* NbN (I41md, No. 109): r2SCAN cell volume per atom 11.1 A^3/atom; vs experimental value: NbN (Fm-3m): volume 10.50 Å³/atom (diffraction)
* Mg2H2SiO5 (Imm2): MACE-MPA-0 (machine-learned potential) formation enthalpy -2.42 eV/atom